First-principles data

NiPd2CoMn4 (I4/mmm, #139) was studied in MACE-MPA-0 (machine-learned potential), where its c44 equals 104.0 GPa, its highest zone-center phonon frequency of the computed cell equals 276.6 1/cm, its polycrystalline Poisson's ratio ν (Hill average) equals 0.334, its longitudinal wave velocity of the polycrystalline aggregate equals 5.437 km s⁻¹, its transverse wave speed c_T in a polycrystalline solid equals 2.713 km s⁻¹ and its elastic Debye temperature θ_D equals 377.6 K. Within WC, Pd4Si (Fdd2) is found to have a near-Fermi-level density of states (DOS, window half-width ≈ 0.4 eV) of 0.468 states/eV per atom. Within PET-OMat-S (machine-learned potential), RuW2Ta3 (P4/mmm, #123) is found to have an atomic volume of 16.7 A^3/atom. Within PBEsol, ordered ScNiPdZn0.5Cd0.5 (P-4m2, #115) is found to have an atomic volume of 15.1 A^3/atom. Measurements on bulk VYO3 (orthorhombic perovskite, G-type spin and C-type orbital order, Pnma) find a band gap of 1.5 eV (single crystal, 10 K, reflectivity with Kramers-Kronig analysis). Within HSE12s, the (0 0 1) GdFeO3-type VYO3 surface (5.2 Å film) is found to have a calculated electronic band gap of 3.21 eV. Within HISS, neutral V_Ag (4-fold site) in InZn4Ag3La2 (P-4m2, #115) (30-atom cell) is found to have a near-Fermi-level density of states (DOS, window half-width ≈ 0.4 eV) of 0.557 states/eV per atom. Within SOGGA, neutral Se_i in Cd3Se2Te (I-4m2, #119) (30-atom cell, from the pure elements) (remark: doubtful: it includes the strain energy of another functional's geometry) is found to have a formation energy E_f of 0.86 eV. Within HSE12s, the (1 1 1) AlY3 surface (Pm-3m, #221) (10.9 Å film) (remark: doubtful: it includes the strain energy of another functional's geometry) is found to have a surface energy per unit area of 1.01 J m⁻².